[PBE] orthorhombic NaTlZn₂F₆ (Pmm2, no. 25), at 2.5 GPa: mean electron effective mass = 0.61 m_e
[GW (G₀W₀@PBE)] monoclinic InYAl₂N₄ (Pm, no. 6): computed band gap = 2.03 eV
[PBE] tetragonal K₂TaNbS₆ (P4/m, no. 83), at 6 GPa: density of states within about 0.2 eV of the Fermi level = 0.247 states/eV per atom
[r²SCAN] Ni6TaGeSi (P-6) (remark: doubtful: it includes the strain energy of another functional's geometry): formation energy = -0.23 eV/atom
[PBE+D3(BJ)] orthorhombic Sn₂NF₄Br (Pmmm, no. 47): density of states within about 0.2 eV of the Fermi level = 0.737 states/eV per atom
[B3LYP] HgZnS2 (P3m1), on the lattice of CdZnS2: computed band gap = 1.76 eV
[SevenNet-l3i5 (machine-learned potential)] trigonal HfZrWN₃ (P3m1, no. 156): elastic constant C44 = 90.87 GPa, Poisson's ratio (Hill average) = 0.391, longitudinal speed of sound in a polycrystal = 5.753 km/s, transverse speed of sound in a polycrystal = 2.438 km/s, elastic Debye temperature = 363.9 K
[PBEsol] Sr2WO5 (Pnma): volume = 13.5 Å³/atom
[LDA] SnSi3C4 (P-43m), +0.5% uniaxial strain along [111]: computed smallest direct gap = 1.735 eV
[LAK] monoclinic IrCoGeSi (P2₁, no. 4), +1.5% uniaxial strain along [100], other dimensions held: computed band gap = 0.00 eV
[PBEsol] rhombohedral ordered Ge₀.₁₂₅Si₀.₈₇₅ (R3m, no. 160): mean electron effective mass = 0.26 m_e
[LDA] rhombohedral Ba₂P (R3̄m, no. 166): formation energy = -0.84 eV/atom
[PBE] monoclinic Ta₂CN (C2/m, no. 12): density of states within about 0.2 eV of the Fermi level = 0.314 states/eV per atom
[PBE] CrBi₂S₂Te₂, two-dimensional structure, +4.5% biaxial strain in its plane: net magnetic moment = 0.57 μB/atom
[PBE] monoclinic AgHgAsS₃ (Cc, no. 9), -1% biaxial strain in the (001) plane: mean electron effective mass = 0.58 m_e
[PW91] Co (Fm-3m): density of states within about 0.2 eV of the Fermi level = 1.184 states/eV per atom, mean Fermi velocity = 3.704 10⁵ m/s, spin polarisation near the Fermi level = -73.87 %, largest spin moment on one atom = 1.711 μB; vs measured: Co (cubic close-packed (fcc), nanocrystalline, Fm-3m): ordered moment = 1.8 μB (film, 21.6 nm, for Co, 300 K, SQUID magnetometry)